First-principles data

formula  symmetry  experiment  method  result
InPtZr₂  P4/mmm, tetragonal  -  r²SCAN  Zr 4d PDOS at E_F (states/eV/Zr atom) 0.96; Pt 5d PDOS at E_F (states/eV/Pt atom) 0.38; In 5s PDOS at E_F (states/eV/In atom) 0.016; In 5p PDOS at E_F (states/eV/In atom) 0.20
RhYSi  Pnma, orthorhombic  -  r²SCAN  maximum ρλ over the transport axes 29.1 ×10⁻¹⁶ Ω m²
MgSc₂O  R3̄m, rhombohedral  -  r²SCAN  Im ε_inter at ħω = 3 eV 8.4; Im ε_inter at ħω = 5 eV 5.6
AlCdAgF₆  P3̄1c, trigonal  -  r2SCAN shifted to the HSE06 gap  ordinary index n_o at 589 nm (E ⊥ c) 1.51; index of refraction along c at a wavelength of 589 nm 1.49
SnHfTe₄  Cmc2₁, orthorhombic  -  r2SCAN+rVV10 shifted to the HSE06 gap  n (E ∥ a, λ = 589 nm) 4.11; refractive index at 589 nm for light polarized along b 3.92; index of refraction along c at a wavelength of 589 nm 4.73
C13H9BrF3N  P21/m  -  r2SCAN+rVV10  heat of formation -0.3 eV per atom
SO₂F₂  P4₁2₁2, tetragonal  -  r2SCAN+rVV10  average electron effective mass 0.72 m₀
Nb₂TiSi₆  C222, orthorhombic  -  r²SCAN  density of states at the Fermi energy 0.23 per eV per atom
double perovskite OsYBa₂O₆  -  ordered moment 1.65 μB (cubic ordered double perovskite, for Os, 3.5 K, magnetic neutron powder diffraction)  r²SCAN  maximum integrated spin magnetization within an atomic sphere 1.34 μ_B
NiCuP₂O₇  C2, monoclinic  -  r2SCAN+U  copper 3d occupation number per atom 9.2; band center ε_3d − E_VBM of occupied Cu states -3.39 eV; nickel 3d occupation number per atom 8.2; band center ε_3d − E_VBM of occupied Ni states -2.15 eV; phosphorus 3p occupation number per atom 1.1; band center ε_3p − E_VBM of occupied P states -5.85 eV
epsilon-Cu3Sb  Pmmn  -  r²SCAN  unscreened plasma energy of the conduction electrons 4.85 eV; minimum Drude plasma frequency over polarization directions 4.41 eV; position of the lowest plasmon resonance 15.15 eV; plasmonic quality factor −ε_1/ε_2 at 633 nm 0.16; absorptance averaged over the solar spectrum in the opaque limit 35 %; light transmittance τ_v of a 10 nm layer 15 %
ThCeLi₂Te₄  P2/m, monoclinic  -  r2SCAN+rVV10  density of states at the Fermi energy 0.55 per eV per atom